EuICl (Pnma) by r2SCAN+rVV10 => shear modulus 19 GPa, Young's modulus 49 GPa
MnCrTi2O6 (P1) by r2SCAN+U => density 4.59 g/cm³, energy above competing phases 44 meV/atom
ScMnP (P-62m), double counting: fixed, kelvin: 600 by PBEsol+DMFT at 600 K with a fixed double counting => magnetic ions' share of the states at the poorer edge of the gap by DMFT, taken as 0 if there is no gap or a wide band sets it 0.0 %
LiCo2Ga4 (I4/mmm) by PBE => energy of formation -0.23 eV per atom
CoSO4 (I-4) by PBEsol+U+V => d share of the valence-band top by PBEsol+U+V 10 %, mean U by linear response 8.27 eV, mean V to the ligands by linear response 1.49 eV
RbFe2Cl2F5 (P21/m) by r2SCAN+rVV10 => shear modulus 11 GPa, Young's modulus 27 GPa
MnCN2 (F222) by r2SCAN => energy of formation -0.26 eV per atom
AlB2-type TiB2 (P6/mmm) by PBE => net moment 0.00 μB per atom
B2 TlBr by HSE06 => calculated band gap 2.59 eV [measured: band gap 2.68 eV]
PH2Cl3 (R-3), no spin by r2SCAN+D4 => calculated least direct gap 2.65 eV
AgCl2 (P21/c) by r2SCAN+rVV10 => volume 23.3 Å³ per atom
SrIBr (P3m1) by HSE06 => calculated band gap 5.13 eV [measured: SrIBr (Pnma): optical gap 5.7 eV (78 K)]
cubic inverse perovskite Ca3GeO by PBE => density 3.26 g/cm³, energy above competing phases -12 meV/atom, cohesive energy 4.08 eV/atom, states at Fermi level 0.00 per eV per atom
CsRbInGa2 (I4/mmm) by HSE06 => calculated least direct gap 0.46 eV
AuPb2 (I4/mcm) by r2SCAN => shear modulus 11 GPa, Young's modulus 32 GPa
EuHg3 (P63/mmc) by r2SCAN => largest atomic moment 6.89 μB, magnetisation 0.00 T, size of the spin polarisation at Fermi level 0.0 %, lead of parallel spins over the best other order -11 meV per magnetic atom
Ba2CeF8 (I4/mmm) by HSE06 => calculated least direct gap 4.83 eV
CeFe2Rh13 (R-3m) by r2SCAN => volume 14.3 Å³ per atom
FeCo2Pt (P4/mmm) by PBE => net moment 1.64 μB per atom
NaYbTeBr (P4/mmm) by HSE06 => calculated band gap 1.92 eV
K3CoO4 (I-42m) by r2SCAN+rVV10 => energy of formation -1.39 eV per atom
LiMgFeF6 (P312) by r2SCAN+U => calculated band gap 4.21 eV
Li2CrO3 (P6122) by r2SCAN+U => largest atomic moment 1.57 μB, magnetisation 0.00 T, lead of parallel spins over the best other order -1 meV per magnetic atom
SrPbV2O6 (I4mm) by r2SCAN+U => calculated least direct gap 1.41 eV